First-principles data

| Formula | Symmetry | System | Functional | Remark | Result | expt. |
|---|---|---|---|---|---|---|
| MoVTi₂N₂ | Imm2 | uniaxially strained by +2% along [010] | PET-OMat-S (machine-learned potential) | - | strain-induced change in total energy 3.701 meV per atom; σ (uniaxial, tension positive) 4.682 GPa | - |
| RuZr₆HfN₈ | P2/m | - | PBE | doubtful: it includes the strain energy of another functional's geometry | heat of formation -1.4 eV/atom | - |
| cadmium tin diarsenide | R3̄m | - | PBEsol | - | D_calc 7.082 g/cc; mean NN distance 2.816 Å; length of lattice vector a 3.972 Å; unit-cell edge length c 19.61 Å; shortest interatomic distance involving Sn 2.817 Å | CdSnAs2 (chalcopyrite, I-42d): density = 5.72 g/cm³ |
| Te₅Se₇ | P1 | (001) plane strained biaxially by -2% | PBEsol | - | maximum first-shell bond length around selenium 2.697 Å; out-of-plane strain ε⊥ for the (001) orientation 3.172 % | - |
| Mg3ZnSe4 | Pm-3m | - | SevenNet-0 (machine-learned potential) | - | polycrystalline P-wave velocity 4.942 km s⁻¹; transverse elastic wave velocity in the polycrystal 2.675 km s⁻¹; Debye temperature (elastic) 323.8 K | - |
| anti-CdI2-type CTa₂ | - | - | PBE | - | cell volume per atom 14 Å³ per atom | volume = 13.77 Å³/atom (293 K, diffraction) |
| Pb6OTe5 | C2/m | +1.2% biaxial strain in the (001) plane | PBE | - | cell volume per atom 34 Å³ per atom | - |
| Ca3GeS | Pm-3m | - | PET-OMAD-S (machine-learned potential) | - | cell volume per atom 28 Å³ per atom | - |
| PtSeTe | P3m1 | - | LAK | - | mean density of states in a window of roughly ±0.2 eV centred on EF 0.261 states/eV per atom; average Fermi velocity 5.325 10⁵ m/s | - |
| CuAu-ordered InGaSb2 | P-4m2 | - | SevenNet-l3i5 (machine-learned potential) | - | incompressibility 32 GPa | - |
| Ge₃Si | P6̄m2 | uniaxially strained by +2% along [0001] | Tersoff (force field) | - | strain-induced change in total energy 4.283 meV per atom; σ (uniaxial, tension positive) 3.092 GPa | - |
| WHfLi₂O₆ | R3 | uniaxially strained by +3.6% along [0001] | GLLB-SC | doubtful | effective mass of electrons 1.88 m_0 | - |
| HfZr₃O₈ | Pmm2 | - | PBEsol | - | heat of formation -3.6 eV/atom | - |
| Al₂Ga₃N₅ | R3m | (0001) plane strained biaxially by +0.75% | r2SCAN | - | out-of-plane strain ε⊥ for the (0001) orientation -0.303 % | - |
| K₄GeCS₆ | P6̄2m | - | RPBE | - | cell volume per atom 32 Å³ per atom | - |
| InYN₂ | P3̄m1 | under 4 GPa | HSE06@PBE | - | computed band-gap energy 1.9 eV | - |